Formula  Space group  System  Functional  Remark  Highest zone-center phonon [cm-1]  observed
Ca2SrI6  P-62m  -  MACE-MPA-0+D3(BJ) (machine-learned potential)  without LO-TO splitting  158  -
YGaAl2N4  Pmm2  +3.6% uniaxial strain along [010], other dimensions held  DFT (PBEsol)  without LO-TO splitting  673  -
FrScO$_{2}$  P6$_{3}$/mmc, #194  -  hybrid DFT (HSE06)  without LO-TO splitting  567  -
Rb3BAs2  C2/c  -  hybrid DFT (HSE06)  without LO-TO splitting  986  -
BaPdPt$_{2}$O$_{6}$  Cmmm, #65  on the lattice of SrPdPt2O6  DFT (PBEsol)  without LO-TO splitting  726  -
Li$_{2}$RaGeSe$_{4}$  I$\bar{4}$2m, #121  +1.6% biaxial strain in the (001) plane  DFT (PBEsol)  without LO-TO splitting  282  -
RuWO$_{5}$  I4mm, #107  -  PET-OMat-S (machine-learned potential)  without LO-TO splitting  925  -
VMo$_{3}$Cu$_{4}$Al$_{4}$  I4mm, #107  at 16 GPa  DFT (PBEsol)  without LO-TO splitting  361  -
Ta4Cr3  P6/mmm  -  DFT (PBEsol)  without LO-TO splitting  307  -
arsenopyrite-type FeAsTe  -  -2% uniaxial strain along [010]  N12  without LO-TO splitting  354  -
LuGaF$_{6}$  R$\bar{3}$, #148  -  DFT (PBEsol)  without LO-TO splitting  635  -
HgPb3Se3Te  R3m  -  PET-OMAD-S (machine-learned potential)  without LO-TO splitting  166  -
AlBAs$_{2}$  R3m, #160  at 15 GPa  DFT (PBEsol)  without LO-TO splitting  722  -
mercuric telluride  P4$_{2}$/mnm, #136  +0.5% biaxial strain in the (001) plane  DFT (PBEsol)  without LO-TO splitting  137  HgTe (zinc blende, F-43m): highest zone-centre phonon = 116 cm⁻¹ (film, 1.5 K, resonant Raman scattering)
GaAlAsN  P3m1, #156  -  PET-OMAD-S (machine-learned potential)  without LO-TO splitting  650  -
Cu$_{3}$AsTe$_{2}$Se$_{2}$  C2, #5  -  MACE-MPA-0 (machine-learned potential)  without LO-TO splitting  185  -
MgPd$_{2}$Sn  Fm$\bar{3}$m, #225  -  DFT (r2SCAN)  without LO-TO splitting  242  -
HfPdAgAl  F$\bar{4}$3m, #216  at 5 GPa  GAM  without LO-TO splitting  259  -
Ta$_{2}$BeNb$_{3}$  R$\bar{3}$m, #166  -  DFT (PBEsol)  without LO-TO splitting  600  -
HfS2  R-3m  at 1.5 GPa  r²SCAN+D3(BJ)  without LO-TO splitting  348  HfS2 (P-3m1) at ambient pressure: highest zone-centre phonon = 336 cm⁻¹ (single crystal, Raman scattering)
Cd3ZnSTe3  R3m  -3% biaxial strain in the (11-20) plane  Stillinger-Weber (force field)  without LO-TO splitting  353  -
Ba$_{2}$LaNbO$_{6}$  C2/m, #12  +1% uniaxial strain along [100]  DFT (PBEsol)  without LO-TO splitting  750  -
Be$_{2}$Br$_{3}$I  Cm, #8  -  HSE06+D3  without LO-TO splitting  587  -
Li3Mg2BiO6  C2/m  -  hybrid DFT (HSE06)  without LO-TO splitting  609  -